Simulation summary

[GFN1-xTB (tight binding)] TiMoSe₄ in P6̄m2, uniaxial [0001] strain of +1.5%, laterally clamped (remark: doubtful: it relaxed to a cell whose proportions differ from the given one's by over 8%): near-Fermi-level density of states (DOS, window half-width ≈ 0.2 eV) = 0.335 states/eV per atom, energy difference ΔE with respect to the unstrained lattice = 0.817 meV/atom, uniaxial stress (tension positive) = 1.011 GPa
[PBE] TiO₂ (titania) in P3₁21, uniaxial [0001] strain of +1%, laterally clamped: calculated band gap = 3.33 eV [lab value: unstrained TiO2 (phase not stated): band gap 3.0 eV (bulk)]
[PBE] GeSc₂Te₄ in R3̄m (remark: doubtful): near-Fermi-level density of states (DOS, window half-width ≈ 0.2 eV) = 0.933 states/eV per atom
[LDA] InNbO₂S₂ in P2₁, (001) biaxial strain, ε = +1.6%: calculated direct band gap = 1.655 eV
[PBEsol] GaAlNP in P3m1, [112̄0] axis strained uniaxially by -2.4% (remark: without LO-TO splitting): maximum zone-center phonon frequency (no LO-TO splitting) = 663 cm⁻¹
[PET-OMat-S (machine-learned potential)] Y₃C₂Br in P3̄m1, (0001) biaxial strain, ε = -1.5%: atomic volume = 19.3 Å3/atom
[PET-OMAD-S (machine-learned potential)] Ge in Ia-3: frequency of the lowest Γ-point optical mode (negative values denote imaginary frequencies) = 61.99 cm⁻¹
[LDA] LiZr₂NiIn in Cmmm (remark: without LO-TO splitting): maximum zone-center phonon frequency (no LO-TO splitting) = 501 cm⁻¹
[PBEsol] Mn6In2CN in P4/mmm, -1% biaxial strain in the (001) plane: unit cell dimension a = 3.801 Å, c lattice constant = 7.727 Å, mass per unit volume = 8.706 g cm⁻³, ⟨dNN⟩ = 2.059 Å, d_min(C–first shell) = 1.901 Å, longest C–neighbour distance in the first coordination sphere = 1.957 Å
[revPBE] RuO₂ (ruthenium(IV) oxide) in P4₂/mnm (remark: doubtful: it includes the strain energy of another functional's geometry): enthalpy of formation = -0.85 eV atom⁻¹ [lab value: formation enthalpy -305.1 kJ/mol (298 K, Kubaschewski thermochemical tables)]
[LDA] W₂TiRuO₈ in Cm: near-Fermi-level density of states (DOS, window half-width ≈ 0.4 eV) = 0.314 states/eV per atom
[PBE] ordered Sc₀.₆In₀.₄N in I4/mmm (remark: without LO-TO splitting): maximum zone-center phonon frequency (no LO-TO splitting) = 597 cm⁻¹
[PET-OMat-S (machine-learned potential)] Tl₂MgZnH₆ in Fm3̄m: frequency of the lowest Γ-point optical mode (negative values denote imaginary frequencies) = 44.27 cm⁻¹
[PBEsol] SnZnO₂ in P3m1 (remark: without LO-TO splitting): maximum zone-center phonon frequency (no LO-TO splitting) = 501 cm⁻¹
[PET-MAD-S 1.6 (machine-learned potential)] CaPbF₄ in R3̄m, (0001) biaxial strain, ε = -2%: energy difference ΔE with respect to the unstrained lattice = 4.471 meV/atom, average in-plane normal stress (+ tensile, − compressive) = -2.364 GPa
[r²SCAN] Cr₄TiCN₄ in P3m1: net magnetic moment μ = 0.29 Bohr magnetons per atom
[r2SCAN+rVV10] ordered Hg₀.₅Cd₀.₅Te in R3m (remark: doubtful: so small a gap may close between the k-points): calculated band gap = 0.06 eV
[r²SCAN] ordered MgS₀.₅Se₀.₅ in P4/mmm, [110] axis strained uniaxially by +0.75%: calculated direct band gap = 2.861 eV
[PBE] AgInPCl in P3m1 (remark: doubtful): mean electronic dielectric constant ε∞ = 7.612
[PBE] Sn2GeSi3N8 in Pm, -3% biaxial strain in the (010) plane, other dimensions held: ⟨dNN⟩ = 1.780 Å, d_min(N–first shell) = 1.700 Å, longest N–neighbour distance in the first coordination sphere = 2.067 Å
[r²SCAN] Na3LiV8O16 in Pm: net magnetic moment μ = 0.43 Bohr magnetons per atom
[PBE] NiO, sheet, +0.75% biaxial strain in its plane: net magnetic moment μ = 0.54 Bohr magnetons per atom
[PBE] ordered Hf₀.₅Zr₀.₅O₂ in P2₁/m, under +6.75% shear between [100] and [010]: calculated band gap = 4.18 eV
[PBEsol] Fe2CoNi in P-6m2: mean carrier speed at the Fermi energy = 2.180 10⁵ m/s, maximum atom-resolved spin moment = 2.049 μB, free-carrier plasma energy averaged over all directions = 5.217 eV, in-plane Drude plasma frequency = 5.548 eV, Drude ħω_p (c-axis component) = 4.481 eV, ρ × λ (directional average) = 5.769 10⁻¹⁶ Ω m²